First-principles data

With DFT-r2SCAN, we obtain for Ti2Ag (space group I4/mmm) (-1.5% uniaxial strain along [001]) a lattice constant a of 2.961 angstrom, a lattice parameter c of 11.66 angstrom, a mass density of 6.612 g/cm³, a ⟨d<sub>NN</sub>⟩ of 2.823 angstrom, a shortest bond length from Ti to its first coordination sphere of 2.788 angstrom and a longest Ti bond length in the first coordination shell of 2.961 angstrom. Experimentally, unstrained Ti2Ag (MoSi2 type (C11b), I4/mmm) has a = 2.96, c = 11.85 Å (converted to the accepted unit cell).
Calculations on Bi2Te3-type In<sub>2</sub>Te<sub>3</sub> (space group #166) (+2.4% [0001] uniaxial strain) with DFT (LDA) yield an atomic volume of 30 Å³ per atom. Experimentally, unstrained In2Te3 (F-43m) has a volume of 35.18 Å³/atom (diffraction).